| Crystal | Case | Functional | Average volume per atom [Å³/atom] | experiment |
|---|---|---|---|---|
| 3R-TaS2 | 0.5 GPa | DFT (LDA) | 17.9 | TaS2 (Fmm2) at ambient pressure: volume 35.06 Å³/atom (diffraction) |